CdB4O7 (Pmn21) | r²SCAN | average volume per atom: 8.1 Å³/atom [experiment: CdB4O7 (Pbca): volume = 10.55 Å³/atom (diffraction)]
ZrGaKSe4 (C2/m) | HSE | average volume per atom: 30.2 Å³/atom
PbGa24CdAs26 (R3) | r²SCANh | average volume per atom: 23.1 Å³/atom
Y2Si2O7 (P21/m) | r²SCAN+rVV10 | average volume per atom: 12.7 Å³/atom [experiment: volume = 12.79 Å³/atom (diffraction)]
V17S32 (P-1) | r²SCAN | average volume per atom: 18.2 Å³/atom
TiSi2AsPS2 (Pnma) | r²SCAN | average volume per atom: 21.9 Å³/atom
KSbO2 (C2/c) | r²SCAN+rVV10 | average volume per atom: 18.1 Å³/atom
LiBiO2(OH)2 (C2/c) | r²SCAN+D4 | average volume per atom: 10.6 Å³/atom
LuInF6 (R-3) | r²SCAN | average volume per atom: 17.3 Å³/atom
Yb4Ir7As6 (Im-3m) | r²SCAN | average volume per atom: 17.0 Å³/atom
Sn2Pd10CsTe4 (P4/mmm) | r²SCAN+rVV10 | average volume per atom: 23.7 Å³/atom
Zr6CO2 (P-31m) | r²SCAN | average volume per atom: 16.2 Å³/atom
K3SbSe3 (P213) | r²SCAN+rVV10 | average volume per atom: 32.7 Å³/atom [experiment: volume = 33.51 Å³/atom (diffraction)]
MgMnN2 (Pnma) | r²SCAN | average volume per atom: 10.7 Å³/atom
Zr2NaN3 (Immm) | r²SCAN | average volume per atom: 12.3 Å³/atom
lanthanum oxide (R-3c) | r²SCAN | average volume per atom: 17.6 Å³/atom [experiment: La2O3 (Ia-3): volume = 18.62 Å³/atom (diffraction)]
Zn3Tc11Mo9Si37 (P4mm), treated as non-magnetic | r²SCAN | average volume per atom: 13.1 Å³/atom
WIr2 (Pnma) | r²SCAN | average volume per atom: 14.6 Å³/atom
Cs3C14 (C2/m) | r²SCAN+rVV10 | average volume per atom: 13.0 Å³/atom
GdMgAlO4 (Pnma) | r²SCAN | average volume per atom: 10.4 Å³/atom
Zr2CaO5 (C2/c) | r²SCAN | average volume per atom: 13.0 Å³/atom
magnesium niobate (C2/m) | GGA-PBEsol | average volume per atom: 12.3 Å³/atom [experiment: MgNb2O6 (Pbcn): volume = 11.31 Å³/atom (diffraction)]
InPtCaLi (F-43m) | r²SCAN | average volume per atom: 19.5 Å³/atom
Th3Y4KAs6Te2 (R-3m) | GGA-PBEsol | average volume per atom: 27.0 Å³/atom
Ti2Hf5Sc2N10 (C2/m) | r²SCAN | average volume per atom: 11.6 Å³/atom
IrSc2BaGe (P4/nmm) | r²SCAN | average volume per atom: 27.4 Å³/atom
HfCdBaTe4 (Ama2) | r²SCAN+rVV10 | average volume per atom: 37.4 Å³/atom
BaBe2Sb2 (P-3m1) | r²SCAN+rVV10 | average volume per atom: 25.2 Å³/atom
tungsten mononitride (P63mc) | r²SCAN | average volume per atom: 10.1 Å³/atom [experiment: WN (P-6m2): volume = 10.23 Å³/atom (diffraction)]
Mn39Fe15GeB (P1) | r²SCAN | average volume per atom: 12.9 Å³/atom
ZnMgO2 (P4/mmm) | HSE | average volume per atom: 9.5 Å³/atom
GeN (P3m1) | r²SCAN | average volume per atom: 14.6 Å³/atom